Computed values

1. Li₅Pt₃Sb₃ in P3m1: r²SCAN ΔHf -0.66 eV per atom
2. NaGe₂Si₄ in Cmcm: r2SCAN+rVV10 ΔHf 0.04 eV per atom
3. ilmenite TiSnO₃: r2SCAN+rVV10 ΔHf -2.59 eV per atom
4. rhabdophane-type neodymium phosphate: r²SCAN ΔHf -3.22 eV per atom [lab value: NdPO4 (monazite, P21/c): formation enthalpy = -1965 kJ/mol (powder, 298.15 K, high temperature drop solution calorimetry)]
5. NaTmPb2 in I4/mmm: r²SCAN ΔHf -0.38 eV per atom
6. Y₂PdPt in Fm3̄m: GGA-PBEsol ΔHf -1.03 eV per atom
7. FeNiPt₂ in P4/mmm: r²SCAN ΔHf -0.30 eV per atom
8. ScHIBr in Cmc2₁: HSE06+D3 ΔHf -1.35 eV per atom
9. CaMg2SbN in P4/mmm: r²SCAN ΔHf -0.91 eV per atom
10. CdSe2O5 in C2/c: r²SCAN ΔHf -0.97 eV per atom [lab value: CdSe2O5 (phase not stated): formation enthalpy = -828 kJ/mol, or -1.0727 eV/atom (298 K)]
11. Mg₂RhB₆ in C2/m: r²SCAN ΔHf -0.13 eV per atom
12. ZrRuBi in F4̄3m: r²SCAN ΔHf -0.36 eV per atom
13. SrTa₂N₄ in P2/c: r2SCAN+rVV10 ΔHf -1.36 eV per atom
14. Ba₂TiSnO₆ in Fm3̄m: r²SCAN ΔHf -2.94 eV per atom
15. Sr₃Mn₄Hg₂P₆ in C2/m: r2SCAN+rVV10 ΔHf -0.82 eV per atom
16. SrBeSi in Immm: r2SCAN+rVV10 ΔHf -0.26 eV per atom